Cu₃KS₂ (C2/m), geometry optimized with r2SCAN by DD-RSH-CAM with spin-orbit coupling -> theoretical E_g^dir 2.13 eV; vs experimental value: band gap = 1.46 eV (powder, UV-vis absorption)
Ag₂RbSbS₄ (P3₂21), geometry optimized at the r²SCAN+rVV10 level by HSE06 hybrid DFT -> theoretical E_g^dir 1.85 eV
EuLiPSe₄ (Ama2) by revPBE+D3 -> theoretical E_g^dir 0.09 eV; vs experimental value: band gap = 2.0 eV
Cs₂W₃O₁₂Te (P6₃) by HSE06, corrected for spin-orbit coupling -> theoretical E_g^dir 3.91 eV
KTA (Pna2₁) by HSE06+D3 -> theoretical E_g^dir 4.96 eV; vs experimental value: optical gap = 3.15 eV (along c, polarized transmission)
potassium vanadium trioxide (Pbcm) by HSE06 hybrid DFT -> theoretical E_g^dir 4.82 eV; vs experimental value: band gap = 3.1 eV (powder, 295 K, diffuse reflectance)
zinc-blende gallium monophosphide (F4̄3m), geometry optimized with r2SCAN by DD-r2SCANH with spin-orbit coupling -> theoretical E_g^dir 2.91 eV; vs experimental value: smallest direct gap = 2.8 eV (zincblende, 0 K)
Ni3TeO6 (R3) by rVV10 -> theoretical E_g^dir 0.34 eV; vs experimental value: band gap = 2.6 eV (single crystal, optical transmittance)